Simulation summary

Compound  Symmetry  Case  Functional  Remark  Result  experiment
CsCd2BO3Cl2  R32  -  r²SCAN+D3(BJ)  -  electron band mass 0.54 m_e  -
YCd2  P6/mmm  -  DFT (r2SCAN)  -  cell volume per atom 24.3 Å3/atom  YCd2 (P-3m1): volume = 24.09 Å³/atom (diffraction)
PdAlSb  F-43m  -  optPBE-vdW  -  bulk modulus K 89 GPa  -
AuGaS2  Cc  -  DFT (PBEsol)  -  cell volume per atom 20.9 Å3/atom  -
WC-type NbN  P-6m2  -1% biaxial strain in the (10-10) plane  DFT (PBEsol)  doubtful  electron-phonon resistivity at 300 K 27.0 μΩ-cm  unstrained NbN (phase not stated): resistivity = 58 μΩ cm
Fe2Co3Ge  P-3m1  -3% [0001] uniaxial strain  DFT (PBEsol)  -  DOS within ~0.2 eV of E_F 0.864 states/eV per atom; spin polarisation in the vicinity of the Fermi level -53.57 %; largest single-site spin moment (m_max) 2.733 μ_B; strain energy 11.13 meV atom⁻¹; uniaxial stress σ (positive in tension) -10.73 GPa  -
KGa2F7  Cmmm  -  PET-MAD-S 1.6 (machine-learned potential)  without LO-TO splitting  top zone-centre optical mode 572 cm^-1  -
Cu2NiPbO4  P2/m  on the lattice of Cu2NiSnO4  DFT (r2SCAN)  -  largest single-site spin moment (m_max) 1.638 μ_B  -